DFT results

Ca2MgSbAs (space group Cmc21, no. 36) was studied in HSE06 hybrid DFT, where its calculated band gap equals 1.19 eV. YInSe2 (space group R-3m, no. 166) was studied in SevenNet-l3i5 (machine-learned potential), where its shear modulus (Hill average) equals 10.59 GPa, its Young's modulus (Hill average) equals 28.34 GPa, its elastic constant C11 equals 52.36 GPa, its elastic constant C12 equals 17.74 GPa, its elastic constant C13 equals 19.96 GPa and its elastic constant C33 equals 42.63 GPa. Within DFT (PBEsol), ordered In0.2Al0.8Sb (space group I-4, no. 82) is found to have an energy of formation of -0.11 eV/atom. MgV2O6 (magnesium metavanadate) (space group C2/m, no. 12) (under uniaxial strain of -3.6% in the [100] direction) was studied in MACE-MPA-0 (machine-learned potential) (remark: doubtful: a label or description may not fit the structure that was computed), where its volume equals 13.9 Å³/atom. When unstrained MgV2O6 (C2/m) is measured, the volume is 11.28 Å³/atom (diffraction). PbMgC2O6 (space group R-3, no. 148) was studied in BLYP (remark: doubtful), where its mean electron mass equals 1.35 m_e. Cu2ZnSiSTe3 (space group Cm) was studied in HISS, where its volume equals 24.2 Å³/atom. Within DFT (PBEsol), ZrNbAl4 (space group F-43m, no. 216) (+1% biaxial strain parallel to (001)) is found to have a calculated band gap of 0.00 eV. Within vdW-DF-cx, CaRh2 (space group Fd-3m) is found to have a density of states within about 0.2 eV of the Fermi level of 1.113 states/eV per atom.